DFT results

With r²SCAN+rVV10, we obtain for Mn<sub>3</sub>P<sub>3</sub>Sc [#11] a mean atomic volume of 14.6 Å3/atom.

Calculations on Sb<sub>2</sub>Sn<sub>2</sub>Zn [#36] with r²SCAN+rVV10 yield a mean atomic volume of 31.8 Å3/atom.

Calculations on ordered Cd<sub>0.4</sub>Zn<sub>0.6</sub>O [#5] with r2SCAN meta-GGA yield a mean atomic volume of 13.4 Å3/atom.

With r2SCAN meta-GGA, we obtain for MgCoNi [Imma] a mean atomic volume of 13.2 Å3/atom.

Calculations on MAB phase AlB<sub>2</sub>Mn<sub>2</sub> with r2SCAN meta-GGA yield a mean atomic volume of 9.6 Å3/atom. Experimentally, AlB2Mn2 (Cmmm) has a volume of 9.35 Å³/atom (diffraction).

Calculations on Hf2Ti2C3 [C2/m] with r2SCAN meta-GGA yield a mean atomic volume of 13.0 Å3/atom.

Calculations on Cs2CeF6 [Cmcm] with r²SCAN+rVV10 yield a mean atomic volume of 18.9 Å3/atom.

With r2SCAN meta-GGA, we obtain for Y4Co19Ir [Amm2] a mean atomic volume of 14.1 Å3/atom.

With r²SCAN+rVV10, we obtain for Cs<sub>2</sub>GaO<sub>4</sub>Tl [#82] a mean atomic volume of 19.4 Å3/atom.

With r²SCAN+rVV10, we obtain for HgSe<sub>4</sub>Th [#12] a mean atomic volume of 28.4 Å3/atom.

Calculations on Cu<sub>2</sub>Se<sub>2</sub>Tl [#139] with r²SCAN+rVV10 yield a mean atomic volume of 20.7 Å3/atom.

With r²SCAN+rVV10, we obtain for Sb<sub>3</sub>Sn<sub>2</sub> [#166] a mean atomic volume of 28.6 Å3/atom.

Calculations on AgCu2PO4 [P1] with r²SCAN+rVV10 yield a mean atomic volume of 11.6 Å3/atom.

Calculations on MgCoSiO4 [Pnma] with r²SCAN+U yield a mean atomic volume of 10.5 Å3/atom.

With r2SCAN meta-GGA, we obtain for Au<sub>3</sub>Mn<sub>2</sub>Si [#63] a mean atomic volume of 16.4 Å3/atom.

Calculations on Ba<sub>4</sub>CuN<sub>3</sub> [#10] with r2SCAN meta-GGA yield a mean atomic volume of 27.1 Å3/atom.